Calculated properties

In experiments on Mg0.5Zn0.5O (alloy, P63mc), the band gap is 4.5 eV (film).
Task: estimate the GLLB-SC result for ordered Mg0.5Zn0.5O (R-3m, #166) (-2% isotropic strain within the (0001) plane).
Answer: theoretical min. direct gap 5.021 eV

Q: What does r²SCAN give for AsB3O6 (C2, #5) (+1% uniaxial strain parallel to [001])?
A: The theoretical min. direct gap is 5.393 eV.

Task: estimate the HSE06@PBE result for K2Au2I3Cl3 (Fmm2, #42).
Answer: theoretical min. direct gap 0.902 eV

Task: estimate the HSE06@PBE result for Mg6Zn2Te7Se (Imm2, #44) (-2.25% isotropic strain within the (001) plane).
Answer: theoretical min. direct gap 1.035 eV

As measured, unstrained SiC (3C, F-43m) has a smallest direct gap of 6.0 eV (298 K).
Task: estimate the HSE06@PBE result for SiC (R-3m) (+1.6% uniaxial strain along [11-20]).
Answer: theoretical min. direct gap 2.683 eV

As measured, unstrained SiO2 (P42/mnm) has an optical gap of 8.75 eV (single crystal, 290 K, optical absorption threshold).
Q: What does HSE06@PBE give for orthorhombic tridymite (SiO2) (C2221, #20) (-1.2% isotropic strain within the (001) plane)?
A: The theoretical min. direct gap is 7.407 eV.

Q: What does LDA give for HfSnSe4 (P-3m1, #164) (remark: doubtful: the gap is so narrow that the bands may be crossed or inverted)?
A: The theoretical min. direct gap is 0.823 eV.

In the lab, CuTaS3 (Pnma) shows an optical gap of 1.0 eV (roughly, at an unstated temperature, by diffuse reflectance, on a powder).
Task: estimate the PW91 result for CuTaS3 (Pnma, #62) ((001) plane strained biaxially by +2.4%, remaining dimensions unchanged).
Answer: theoretical min. direct gap 0.569 eV

Task: estimate the PBE result for spinel CdY2Se4 (Fd-3m, #227).
Answer: theoretical min. direct gap 0.619 eV

Q: What does HSE06@PBE give for spinel MgRh2O4 (+2% isotropic strain within the (111) plane)?
A: The theoretical min. direct gap is 2.910 eV.

Q: What does PBEsol give for Be2ZnCdO4 (Pm, #6) (-1% uniaxial strain parallel to [100])?
A: The theoretical min. direct gap is 1.457 eV.

Q: What does HSE06 give for AuYS2 (P3m1, #156)?
A: The theoretical min. direct gap is 0.840 eV.